As measured, InAs (F-43m) has a volume of 27.79 Å³/atom (diffraction). Calculations on 2H-indium arsenide with DFT-PBE yield an average volume per atom of 29.6 Å³/atom. Calculations on tin carbide (space group P6₃mc) with DFT-PBE yield a hole effective mass (harmonic mean over directions) of 0.183 m₀. Calculations on VNiSi (space group F-43m) with DFT (r2SCAN) yield an average volume per atom of 13.5 Å³/atom. Calculations on silicon-I with EDIP (force field) yield an energy relative to the I-43m phase of -180.8 meV atom⁻¹. With DFT (r2SCAN), we obtain for Ge₃SnS₂Te₂ (space group P4/mmm) (under 0.5 GPa) an average volume per atom of 24.7 Å³/atom. With rigid-ion Morse (force field), we obtain for cubic BaTiO3 (space group Pm-3m) (+3.38% shear strain between [001] and [110]) an energy difference ΔE with respect to the unstrained lattice of 5.970 meV atom⁻¹ and a shear component of the stress tensor of 4.414 GPa. Calculations on yttrium monobromide (space group P-3m1) with rVV10 yield a DOS within ~0.2 eV of EF of 1.374 states/eV per atom and an average vF of 2.030 10⁵ m/s. With DFT-PBE, we obtain for NiPtAsI (space group P3m1) (under 8 GPa) an average volume per atom of 18.3 Å³/atom. With PET-OMat-S (machine-learned potential), we obtain for RhIrAl2 (space group P4/mmm) (remark: without LO-TO splitting) a highest phonon wavenumber at q = 0 (without LO–TO splitting) of 329 1/cm. Calculations on rock-salt ZrN (space group Fm-3m) with DFT-PBEsol yield a DOS within ~0.2 eV of EF of 0.337 states/eV per atom and an average vF of 10.09 10⁵ m/s. Calculations on the Fe-Co-Mn compound Fe₂CoMn (space group P4/mmm) with DFT-PBEsol (remark: doubtful) yield a DOS within ~0.2 eV of EF of 1.348 states/eV per atom, an average vF of 3.023 10⁵ m/s, a spin polarization P close to the Fermi level of -3.15 % and a largest on-site spin moment of 1.519 Bohr magnetons. Calculations on SrScGeH (space group P-6m2) with DFT (r2SCAN) (remark: doubtful: the gap is so narrow that the bands may be crossed or inverted) yield a calculated band gap of 0.11 eV. In experiments on unstrained BaS (Fm-3m), the static permittivity is 11.3. With DFT-PBEsol, we obtain for rock-salt barium sulfide (space group Fm-3m) (uniaxially strained by +2% along [001]) a static k value of 15.4. Calculations on Ni₃GeSi₂ (space group Pm) (uniaxially strained by -1% along [001]) with DFT (r2SCAN) yield an average volume per atom of 11.9 Å³/atom. With DFT (LDA), we obtain for sodium copper chloride (NaCuCl₂) (space group P4/mmm) an enthalpy of formation of -1.23 eV per atom. Calculations on LaSi₂TaO₈ (space group I-4m2) (under 5 GPa) with SevenNet-0+D3(BJ) (machine-learned potential) (remark: without LO-TO splitting) yield a highest phonon wavenumber at q = 0 (without LO–TO splitting) of 1063 1/cm. With MACE-MPA-0 (machine-learned potential), we obtain for cesium platinum nickel hydride (Cs₄PtNiH₄) (space group P4/mmm) a Hill-averaged shear modulus GH of 6.40 GPa, an aggregate Young's modulus Y (VRH) of 16.27 GPa, a C11 of 25.79 GPa, a C12 of 10.84 GPa, a C13 of 3.64 GPa and a C33 of 20.69 GPa. With DFT-PBEsol, we obtain for scandium indium gallium nitride (Sc₂In₂GaN₅) (space group Imm2) a ρ_calc of 6.652 g/cc, an avg. NN distance rNN of 2.204 Å, a unit-cell edge length a of 3.177 Å, a unit-cell parameter b of 4.570 Å, a unit-cell parameter c of 15.79 Å and a mean Ga-site bond distance (CN = 6) of 2.199 Å. With PET-OMat-S (machine-learned potential), we obtain for scandium ruthenium iron oxide (ScRuFe₂O₆) (space group R3) a lowest zone-centre optic mode frequency (negative when imaginary) of 172.2 1/cm. With DFT-PBEsol, we obtain for ruthenium palladium nickel silicide (RuPdNiSi₆) (space group I4mm) (remark: doubtful: it includes the strain energy of another functional's geometry) an enthalpy of formation of -0.38 eV per atom. With DFT (LDA), we obtain for PZT 50/50 (space group P4mm) a calculated band gap of 2.36 eV. Experiment gives TiO2 (anatase, I41/amd) a hole mass of 0.8 m_e. With WC, we obtain for fluorite titanium dioxide (space group Fm-3m) a hole effective mass (harmonic mean over directions) of 0.573 m₀. Calculations on hafnium tin nitride (Hf₃Sn₃N₈) (space group R-3m) ((11-20) plane strained biaxially by -2%) with DFT-PBEsol yield an energy difference ΔE with respect to the unstrained lattice of 13.39 meV atom⁻¹ and a mean in-plane normal stress in the tension-positive convention of -8.088 GPa. With DFT-PBEsol, we obtain for sodium antimonide (NaSb₂) (space group Fd-3m) (remark: doubtful) an enthalpy of formation of -0.10 eV per atom.